Simulation summary

Q: What does DD-r2SCANH give for β-gallium monosulfide?
A: The calculated largest energy gap near the Fermi level is 2.737 eV and the calculated HOMO-LUMO gap is 2.737 eV.
Experimentally, GaS (P63/mmc) has a band gap of 2.5 eV.

Q: What does HISS give for Al5P3AsSb (R3m)?
A: The calculated largest energy gap near the Fermi level is 0.935 eV and the calculated HOMO-LUMO gap is 0.935 eV.

Task: estimate the DD-r2SCANH result for beryllium replacing silicon in β-NaFeO2-type magnesium silicon nitride (1-in-8 replacement).
Answer: calculated largest energy gap near the Fermi level 3.864 eV, calculated HOMO-LUMO gap 1.805 eV, cell spin magnetic moment 2 Bohr magnetons and highest spin moment of any atom 0.482 Bohr magnetons
When undoped MgSiN2 (wurtzite-type superstructure, orthorhombic, Pna21) is measured, the band gap is 5.6 eV (powder, X-ray absorption and emission spectroscopy).

Task: estimate the DFT (PBEsol) result for a neutral Li interstitial in hexagonal LaH3O3 (P63/m) (28-atom cell) (remark: doubtful: the cell isn't fully relaxed).
Answer: calculated largest energy gap near the Fermi level 2.796 eV and calculated HOMO-LUMO gap 0.194 eV

Q: What does HSE06 hybrid DFT give for a neutral missing lead atom (site 1 of 3) in Pb4SSe3 (Pmm2) (calculated in a cell of 32 atoms)?
A: The calculated largest energy gap near the Fermi level is 0.683 eV, the calculated HOMO-LUMO gap is 0.000 eV and the highest spin moment of any atom is 0.000 Bohr magnetons.

Task: estimate the HSE06 hybrid DFT result for arsenic replacing oxygen (site 1 of 3) in brownmillerite-type C2A (doped with 5% arsenic).
Answer: calculated largest energy gap near the Fermi level 2.499 eV, calculated HOMO-LUMO gap 1.567 eV, cell spin magnetic moment 1 Bohr magnetons and highest spin moment of any atom 0.414 Bohr magnetons

Q: What does HSE06 hybrid DFT give for Cl substituting for S (site 2 of 4) in SrB2S4 (Cc) (1 in 24)?
A: The calculated largest energy gap near the Fermi level is 2.369 eV, the calculated HOMO-LUMO gap is 1.046 eV, the cell spin magnetic moment is 1 Bohr magnetons and the highest spin moment of any atom is 0.257 Bohr magnetons.

Q: What does r2SCAN meta-GGA give for tellurium replacing selenium (site 3 of 5) in Hg2Cd3Se5 (Cm) (1-in-15 replacement)?
A: The calculated largest energy gap near the Fermi level is 0.305 eV and the calculated HOMO-LUMO gap is 0.305 eV.

Q: What does HSE06 hybrid DFT give for CrMg11Si12O36 (Imm2)?
A: The calculated largest energy gap near the Fermi level is 3.866 eV, the calculated HOMO-LUMO gap is 3.866 eV and the highest spin moment of any atom is 3.328 Bohr magnetons.

Task: estimate the PBE0 result for SnZr2HfS8 (P3m1).
Answer: calculated largest energy gap near the Fermi level 2.418 eV and calculated HOMO-LUMO gap 2.418 eV

Task: estimate the r2SCAN+D3(BJ) result for AlGaSeS (P-3m1).
Answer: calculated largest energy gap near the Fermi level 1.535 eV and calculated HOMO-LUMO gap 1.535 eV

Q: What does r2SCAN meta-GGA give for silicon replacing aluminum in lutetium orthoaluminate (LuAlO3) (Imma) (1-in-8 replacement)?
A: The calculated largest energy gap near the Fermi level is 5.251 eV and the calculated HOMO-LUMO gap is 0.000 eV.